First-principles data

monoclinic OsSbSe (No. 14) | CHGNet 0.3.0 (machine-learned potential) | volume: 20.5 Å³ per atom
trigonal ordered Hg₀.₅Zn₀.₅S (No. 156), +0.5% equibiaxial strain in (101̄0) | PW91 | calculated smallest direct gap: 0.421 eV
cubic CdMg₂Tl (No. 216) | PET-MAD-S 1.6 (machine-learned potential) (remark: without LO-TO splitting) | top optical phonon: 187 cm⁻¹
TaNbWC3 (P-62m) | DFT-PBE | energy of formation: -0.06 eV per atom
hexagonal B₂NSb (No. 187) | rev-vdW-DF2 | volume: 15.4 Å³ per atom
orthorhombic O₆Pb₂TiZr (No. 25) | DFT (LDA) (remark: without LO-TO splitting) | top optical phonon: 741 cm⁻¹
Se3Cl2 (P21/c), +1.2% uniaxial strain along [100] | r2SCAN+D3(BJ) | volume: 26.4 Å³ per atom
rhombohedral MnO (No. 166), -3% equibiaxial strain in (0001) | PBEsol+U | net moment: 0.00 μB per atom
Nb2S3Te (P3m1) | r2SCAN+rVV10 | volume: 21.3 Å³ per atom
monoclinic HfI₂P₂Sn (No. 6) | DFT-PBEsol (remark: doubtful: it includes the strain energy of another functional's geometry) | energy of formation: -0.50 eV per atom
orthorhombic Ba₃O₉Ti₂Zr (No. 25), under 2.5 GPa | DFT-PBEsol | lattice constant a: 4.036 Å | lattice constant b: 11.98 Å | lattice constant c: 4.093 Å | density: 6.234 g/cm³ | mean distance to the nearest neighbour: 2.109 Å | shortest distance from O to its first shell of neighbours: 1.839 Å
Pb2GeSe3 (P-3m1) | MACE-MPA-0 (machine-learned potential) | bulk modulus: 49 GPa
tetragonal CoMnNi₃Pt₃ (No. 115) | DFT (LDA) | energy of formation: -0.09 eV per atom
trigonal O₂Ti (No. 154), +1.6% (0001) biaxial strain, out-of-plane dimension fixed | PBE0 | calculated band gap: 5.48 eV [measured: unstrained O2Ti (anatase, I41/amd): band gap = 3.2 eV]
Pt7Ge2Si2 (P3m1) | DFT-r2SCAN | density of states within about 0.4 eV of the Fermi level: 0.239 states/eV per atom
orthorhombic NbO₈Ru₃ (No. 65) | GFN1-xTB (tight binding) | bulk modulus: 150 GPa
SrAl2ZrO6 (P4/mmm), at 3 GPa | DFT-PBEsol | mean electron mass: 0.58 electron masses
rhombohedral AgAlCu (No. 160) | DFT-PBE | density of states within about 0.2 eV of the Fermi level: 0.309 states/eV per atom | mean Fermi velocity: 8.986 10⁵ m/s
ZrCl4 (P2/c) | PBE+D3(BJ) (remark: doubtful) | hole mass (harmonic mean over directions): 1.811 m_e
CoSi (Fm-3m) | DFT-PBEsol | volume: 12.2 Å³ per atom
WN (F-43m) | PBEsol+SOC (remark: doubtful: it includes the strain energy of another functional's geometry) | energy of formation: 0.09 eV per atom [measured: WN (δ, WC-type, P-6m2): formation enthalpy = -24.5 kJ/mol, or -0.127 eV/atom (298 K)]
trigonal Ga₃N₄Y (No. 156) | DFT-PBEsol | calculated band gap: 1.55 eV
fluorite-type PtAl2 (Fm-3m) | PET-OMat-S (machine-learned potential) | volume: 17.6 Å³ per atom [measured: volume = 17.20 Å³/atom (diffraction)]
WC-type MoN (No. 187) | optB88-vdW | volume: 10.3 Å³ per atom [measured: MoN (P63mc): volume = 10.01 Å³/atom (diffraction)]
orthorhombic HfSi₈TaTi₆ (No. 25) | DFT-PBEsol | volume: 14.7 Å³ per atom
PdCoSi2 (Pmn21) | MACE-MPA-0 (machine-learned potential) | bulk modulus: 172 GPa
cubic O₃PbZr (No. 221) | PET-MAD-S 1.6 (machine-learned potential) | volume: 14.4 Å³ per atom [measured: O3PbZr (Pbam): volume = 14.27 Å³/atom (100 K, diffraction)]
W2Mo2Se7Te (Cm) | optB88-vdW (remark: doubtful: it includes the strain energy of another functional's geometry) | energy of formation: -0.50 eV per atom
cubic Cs₂F₆InRb (No. 225), uniaxial [111] strain of -3% | DFT-PBEsol | lattice constant a: 9.421 Å | density: 4.614 g/cm³ | mean distance to the nearest neighbour: 2.362 Å | shortest distance from Rb to its first shell of neighbours: 2.630 Å | longest distance from Rb to its first shell of neighbours: 2.630 Å | mean transverse strain: 1.251 %
tetragonal Ba₂HfO₆Pb (No. 123), +1.5% equibiaxial strain in (001) | DFT-PBEsol | energy relative to the unstrained cell: 6.011 meV/atom | mean in-plane stress, positive in tension: 4.452 GPa
tetragonal Br₁₀CdCs₆Zn (No. 121), +3% (001) biaxial strain, out-of-plane dimension fixed | PET-OMAD-S (machine-learned potential) | energy relative to the unstrained cell: 4.390 meV/atom | mean in-plane stress, positive in tension: 0.559 GPa
cubic Cs₂I₆Sn (No. 225) | revPBE (remark: doubtful) | hole mass (harmonic mean over directions): 1.459 m_e